r2SCANh predicts that FrTl2NbS4 (space group I-42m) (+1.6% uniaxial strain along [110]) has a computed minimum direct band gap of 3.397 eV.
BLYP predicts that cubic Cs2AgBiBr6 (space group Fm-3m) has a computed minimum direct band gap of 2.249 eV. As measured, Cs2AgBiBr6 (Fm-3m) has a smallest direct gap of 2.5 eV (film, optical absorption).
LDA predicts that tetragonal KRb2VO4 (space group I-42m) (P = 2.5 GPa) has a computed minimum direct band gap of 3.818 eV.
HSE06+D3(BJ) gives triclinic PdPtSn2S8 (space group P-1) (+3.6% (100) biaxial strain) a computed minimum direct band gap of 1.474 eV, an elastic strain energy of 30.14 meV per atom and a half-trace of the in-plane stress tensor (compression negative) of 6.567 GPa.
r2SCAN predicts that BaSrCaMoO6 (space group F-43m) has a computed minimum direct band gap of 2.530 eV.
DD-r2SCANH gives ZnSiN2 (space group R-3m) a computed minimum direct band gap of 4.618 eV.
r2SCAN0 gives SrSnF6 (space group R-3m) a computed minimum direct band gap of 8.589 eV.
CAM-B3LYP gives lonsdaleite Si (+1.5% (0001) biaxial strain) a computed minimum direct band gap of 4.188 eV, an elastic strain energy of 6.600 meV per atom and a half-trace of the in-plane stress tensor (compression negative) of 3.638 GPa. In the lab, unstrained Si (phase not stated) shows a smallest direct gap of 3.4 eV (4.2 K, at the Γ point).
HSE12 gives trigonal NaGeSb (space group P3m1) a computed minimum direct band gap of 1.130 eV.
DD-PBE0 gives orthorhombic Hf2SnGeO8 (space group Cmmm) a computed minimum direct band gap of 4.291 eV.
HSE06 predicts that trigonal Mg3CdZn4Te8 (space group P3m1) has a computed minimum direct band gap of 1.923 eV.
HSE06+D3 gives Ar (space group Pm-3n) a computed minimum direct band gap of 9.958 eV. When Ar (Fm-3m) is measured, the band gap is 14.2 eV (exciton series limit in absorption and reflection).
DD-r2SCANH gives 2H-SnS2 (space group P-3m1) (-1.5% (0001) biaxial strain) a computed minimum direct band gap of 3.030 eV. When unstrained SnS2 (CdI2 type, P-3m1) is measured, the smallest direct gap is 2.88 eV (single crystal, forbidden direct transitions, optical absorption).
DD-r2SCANH predicts that K2CaCdSb2 (space group P-4m2) (+1.2% uniaxial strain along [100]) has a computed minimum direct band gap of 1.626 eV.
N12-SX predicts that 3R-Lu2CCl2 (P = 4.5 GPa) has a computed minimum direct band gap of 1.491 eV.
HSE06+D3 predicts that trigonal Sr2CdI6 (space group P-31m) (P = 1.5 GPa) has a computed minimum direct band gap of 3.225 eV.
HISS+SOC gives tetragonal Zn4SeTe3 (space group I-42m) a computed minimum direct band gap of 2.246 eV and a hole effective mass (harmonic mean over directions) of 0.230 m₀.
rMS-RPBEl gives trigonal Al8P7As (space group P3m1) a computed minimum direct band gap of 2.514 eV.
HSE06 gives cubic Sr3GeO5 (space group P-43m) (P = 10 GPa) a computed minimum direct band gap of 4.089 eV.
HISS predicts that half-Heusler TaIrGe (biaxially strained by +2% in the (110) plane, cell otherwise fixed) has a computed minimum direct band gap of 2.735 eV.
r2SCAN predicts that triclinic GaPS2TeSe (space group P1) has a computed minimum direct band gap of 1.976 eV.
HSEsol gives Ba6STeSe4 (space group C2/m) a computed minimum direct band gap of 2.830 eV.
GLLB-SC predicts that orthorhombic TiSi3C4 (space group Amm2) (+1% (001) biaxial strain) has a computed minimum direct band gap of 2.795 eV.
DD-RSH-CAM predicts that MgPbTi2O6 (space group Pmm2) has a computed minimum direct band gap of 5.497 eV.
HISS+SOC predicts that 2H-BaNiO3 (space group P6_3/mmc) has a computed minimum direct band gap of 3.995 eV.
PBEsol gives GeO2 (space group C2/m) a computed minimum direct band gap of 2.240 eV. Measurements on GeO2 (rutile, P42/mnm) find a band gap of 4.68 eV.
TM predicts that orthorhombic BeHg3S2Se2 (space group Fmm2) (-1% (001) biaxial strain) has a computed minimum direct band gap of 0.397 eV.
HLE16 predicts that hexagonal LiMgBi (space group P6_3mc) has a computed minimum direct band gap of 0.440 eV. As measured, LiMgBi (antifluorite type, F-43m) has a band gap of 0.4 eV.
HSE12s gives tetragonal Li2CaOSe (space group P4/mmm) a computed minimum direct band gap of 3.936 eV.
M08-HX predicts that GaAl2P2As (space group I-4m2) (+1.5% uniaxial strain along [110]) has a computed minimum direct band gap of 4.564 eV.
PBEsol0 predicts that monoclinic K4HCl2Br (space group P2/m) has a computed minimum direct band gap of 5.598 eV.
HSE06 gives LaAuS2 (space group Pmma) a computed minimum direct band gap of 1.282 eV, a hole effective mass (harmonic mean over directions) of 0.471 m₀, a Hill shear modulus of 25.46 GPa, an isotropic Young's modulus in the Voigt–Reuss–Hill (VRH) scheme of 65.55 GPa, a Voigt-Reuss-Hill Poisson ratio ν_VRH of 0.287 and a v_L (polycrystal) of 3.616 km/s.